First-principles data

Within non-SCC DFTB (tight binding), alpha-cristobalite SiO2 [P41212] (-2% uniaxial deformation along [110]) is found to have a volume of 13.2 Å³ per atom. As measured, unstrained SiO2 (P41212) has a volume of 14.27 Å³/atom (diffraction).
Within PBE, SrAl6ZrO12 [C2] ((100)-plane biaxial strain: -1%) is found to have a lattice parameter a of 10.58 angstrom, a length of lattice vector b of 8.715 angstrom, a length of lattice vector c of 5.937 angstrom, a crystal density of 3.579 g/cm^3, a mean nearest-neighbor separation of 1.811 angstrom and a d_min(Sr–first shell) of 2.390 angstrom.
Within MACE-MPA-0 (machine-learned potential), CoPt3Si8 [Cmmm] (+3% uniaxial deformation along [001]) is found to have a volume of 15.6 Å³ per atom.
Hf3ZrN4 [R-3m] (+3% biaxial strain in the (10-10) plane) was studied in PBE, where its volume equals 12.2 Å³ per atom.
Nb6BiSb [Pm-3] (-1% biaxial strain in the (001) plane) was studied in PBEsol (remark: doubtful), where its D(E) averaged from about 0.2 eV below to about 0.2 eV above EF equals 0.441 states/eV per atom.
cubic HgF2 (under an applied pressure of 2.5 GPa) was studied in PBE+D3(BJ), where its harmonic mean of the directional hole effective masses equals 2.620 m₀.
LaScAl2O6 [R32] was studied in PBE, where its effective mass of electrons equals 2.11 m₀.
Within MACE-MPA-0 (machine-learned potential), Ga5AlAs5Bi [P3m1] is found to have an enthalpy of formation of -0.29 eV atom⁻¹.
SnSi3C4 [R3m] was studied in GFN1-xTB (tight binding), where its D(E) averaged from about 0.2 eV below to about 0.2 eV above EF equals 0.190 states/eV per atom.
In3Ga3S2Se4 [Cm] (-3% uniaxial deformation along [100]) was studied in r2SCAN+D3(BJ), where its harmonic mean of the directional hole effective masses equals 0.279 m₀, its E_strained − E_unstrained equals 2.370 meV per atom and its σ (uniaxial, tension positive) equals -0.948 GPa.
RbKCl2 [P4/mmm] (+1.5% uniaxial strain along [100]) was studied in HSE06, where its calculated bandgap equals 6.16 eV.
Within PBEsol, CLYC (Cs2LiYCl6) (-1% uniaxial deformation along [110]) is found to have a lowest Γ-point phonon frequency excluding acoustic modes (imaginary reported as negative) of 40.99 cm⁻¹, an average electronic part of the relative permittivity of 3.078 and a long-wavelength refractive index n∞ averaged over polarisation directions of 1.754. As measured, unstrained Cs2LiYCl6 (Fm-3m) has a refractive index of 1.81 (at 305 nm).
Within PBEsol, MnP-type FeP [Pnma] is found to have a volume of 11.0 Å³ per atom. In the lab, FeP (Pnma) shows a volume of 11.80 Å³/atom (diffraction).
Within PBE+U, CoMnNiO4 [Imma] is found to have a volume of 10.5 Å³ per atom.
Pb2AlNbO6 [Pmm2] was studied in PBEsol, where its volume equals 12.2 Å³ per atom.
Within LDA, NbMo [Cmmm] (applied [010]–[100] shear of +2.25%) (remark: without LO-TO splitting) is found to have a highest optical phonon frequency at Γ of 257 cm⁻¹.